At the r²SCAN+rVV10 level, K2NiBr3Cl [Immm] shows an energy of formation of -1.50 eV per atom.
According to r2SCAN meta-GGA, CaGaO4B [Ccc2] has a volume of 13.4 Å³ per atom. Measurements on it find a volume of 13.38 Å³/atom (diffraction).